First-principles data

ilmenite LiNbO₃ | HSE06 | theoretical E_gap 5.50 eV; vs experiment: LiNbO3 (trigonal, R3c): band gap 4.2 eV (single crystal)
orthorhombic CaYMn₂O₆ [Pmn2₁] | r2SCAN | average volume per atom 10.7 Å³/atom
monoclinic NaAgZr₂F₁₁ [C2/m] | r2SCAN | average volume per atom 15.3 Å³/atom; vs experiment: NaAgZr2F11 (P-1): volume 14.99 Å³/atom (diffraction)
tetragonal MgNi₂Si₂ [I4/mmm] | r2SCAN | net magnetization 0.00 μB per atom